First-principles data

## monoclinic Tl3Cr2PaSe6 (space group C2/m, #12)
r²SCAN+rVV10 results
atomic volume: 25 Å³/atom

## ScPd2Ga (space group Fm-3m)
r2SCAN results
atomic volume: 16 Å³/atom
measured: volume 15.97 Å³/atom (diffraction)

## La2NiN3 (space group Immm)
r2SCAN results
atomic volume: 15 Å³/atom

## rhombohedral K2AgYbCl6 (space group R-3m, #166)
r²SCAN+rVV10 results
atomic volume: 28 Å³/atom

## trigonal K3Na(NO3)2 (space group P-3m1, #164)
r2SCAN results
atomic volume: 15 Å³/atom

## hexagonal La2Au6Ge3 (space group P-62m, #189)
r2SCAN results
atomic volume: 21 Å³/atom

## Ba4In2O (space group P21/m)
r2SCAN results
atomic volume: 41 Å³/atom

## CaNi2O4 (space group C2/m)
r²SCAN+U results
atomic volume: 11 Å³/atom

## hexagonal Hf6RhAs2 (space group P-62m, #189)
r2SCAN results
atomic volume: 19 Å³/atom

## tetragonal EuMnRhGe2 (space group I-4m2, #119)
r2SCAN results
atomic volume: 18 Å³/atom

## MnSeF (space group P3m1)
r²SCAN+rVV10 results
atomic volume: 17 Å³/atom

## rhombohedral Sc2CuZn16 (space group R3m, #160)
r2SCAN results
atomic volume: 15 Å³/atom

## tetragonal Ho5Ir3 (space group P4/ncc, #130)
r2SCAN results
atomic volume: 23 Å³/atom

## monoclinic C17H19NO2 (space group Cc, #9)
r²SCAN+rVV10 results
atomic volume: 9 Å³/atom

## rhombohedral MnIn2Se2S2 (space group R3m, #160)
r²SCAN+rVV10 results
atomic volume: 25 Å³/atom

## monoclinic LaIn3Se6 (space group P2_1/m, #11)
r²SCAN+rVV10 results
atomic volume: 26 Å³/atom